Calculated properties

## Mo2NbTe6 in C2/m, #12
r²SCAN+rVV10 results
formation energy from the elements: -0.3 eV/atom

## LiAgIn2Se4 in I-4
GGA-PBEsol results
hole eff. mass (directional harmonic avg.): 0.377 m0

## NiAg4 in Immm, #71
optPBE-vdW results
calculated E_gap: 0.0 eV

## Cu3AsS3Se in Ama2, #40
r²SCAN results
formation energy from the elements: -0.3 eV/atom

## Hf3CrSe8 in P-3m1
r²SCAN+rVV10 results
mass density: 7.043 g/cm³
⟨dNN⟩: 2.602 Å
a-axis length: 7.374 Å
lattice constant c: 6.104 Å
avg. NN distance at the Hf site (6 neighbors): 2.652 Å

## Fe3CoN4 in P-43m, #215
PBEsol+SOC results
near-Fermi-level density of states (DOS, window half-width ≈ 0.2 eV): 0.545 states/eV per atom

## C10H8Cl2CuI2N2 in P-1, #2, +1.5% strain applied along the [100] axis
r²SCAN+D3(BJ) results
calculated E_gap: 1.2 eV

## Ag6BiSbTe4Se4 in P1, #1
r²SCAN results
formation energy from the elements: -0.1 eV/atom

## zinc-blende InN, P = 15 GPa
TM results
mean atomic volume: 14 Å³ per atom
lab value: InN (P63mc) at ambient pressure: volume = 15.39 Å³/atom (diffraction)

## Mo2WSe6 in C2/m, #12
r²SCAN results
calculated E_gap: 0.0 eV

## Rb2AgAuH6 in I4/mmm
TASK results
calculated E_gap: 2.4 eV

## urea (CH4N2O) in P-421m, at 6 GPa
G0W0+BSE results
exciton binding energy (lowest direct state): 2.064 eV
first bright exciton energy EX: 7.202 eV
589 nm refractive index with excitonic contributions included: 1.696
lab value: CH4N2O (P-421m) at ambient pressure: refractive index = 1.603 (at 589 nm, along c, mineralogical optical data)

## Y5SbBi4 in I4/m
GGA-PBEsol results
mean atomic volume: 30 Å³ per atom

## monoclinic BaBiO3 in C2/m, #12, +3% strain applied along the [001] axis
r²SCAN results
longest Bi–neighbour distance in the first coordination sphere: 2.325 Å
mean transverse normal strain: -0.917 %

## ReNi4Pd2Zn in P-4m2, #115
MACE-MPA-0 (machine-learned potential) results
frequency of the lowest Γ-point optical mode (negative values denote imaginary frequencies): 106.1 cm^-1

## Rb2MnBr4 in Fmmm, #69
GGA-PBEsol results
calculated E_gap: 2.0 eV